Calculations on ZrPd2Sn [Fm-3m, No. 225] with GGA-PBEsol yield a volume per atom of 17.5 A^3/atom.
With GGA-PBEsol, we obtain for Na3TaS4 [I-42m] a volume per atom of 27.9 A^3/atom.
Calculations on In2Sb2Te5Se [Pm] with r2SCAN+D3(BJ) yield a volume per atom of 31.0 A^3/atom.
Experiment gives unstrained SnS (Pnma) a volume of 24.54 Å³/atom (diffraction). Calculations on SnS [Pnma] (+2.4% uniaxial strain along [001]) with CHGNet 0.3.0 (machine-learned potential) (remark: doubtful: it relaxed to a cell whose proportions differ from the given one's by over 8%) yield a volume per atom of 25.8 A^3/atom.
Calculations on NaRhS2 [P-3m1, No. 164] with SevenNet-0 (machine-learned potential) yield a volume per atom of 18.4 A^3/atom.
With GGA-PBEsol, we obtain for germanium carbide [P42/mnm, No. 136] a volume per atom of 12.5 A^3/atom.
Calculations on CaLaPdAu [F-43m, No. 216] with MACE-MPA-0 (machine-learned potential) yield a volume per atom of 24.8 A^3/atom.
Calculations on Al6Ge5 [R-3c, No. 167] with r²SCAN yield a volume per atom of 20.1 A^3/atom.
Calculations on ScCdNi4 [F-43m, No. 216] with r²SCAN yield a volume per atom of 13.2 A^3/atom.
Calculations on MgGaP [P4/nmm, No. 129] with r²SCAN yield a volume per atom of 19.4 A^3/atom.
Calculations on ZrHfGa6 [P4/mmm, No. 123] with vdW-DF2 yield a volume per atom of 19.5 A^3/atom.
With TM, we obtain for AuHg2BSe4 [I-4, No. 82] a volume per atom of 23.6 A^3/atom.
With WC, we obtain for LiZrIrPb [F-43m, No. 216] a volume per atom of 17.3 A^3/atom.
Calculations on TaPtTl [F-43m, No. 216] with LDA yield a volume per atom of 19.8 A^3/atom.
With optB88-vdW, we obtain for cristobalite-like germanium diselenide [I-42d, No. 122] a volume per atom of 27.5 A^3/atom.
In the lab, SrBi2O6 (P-31m) shows a volume of 15.77 Å³/atom (diffraction). With WC, we obtain for SrBi2O6 [P-31m] a volume per atom of 16.5 A^3/atom.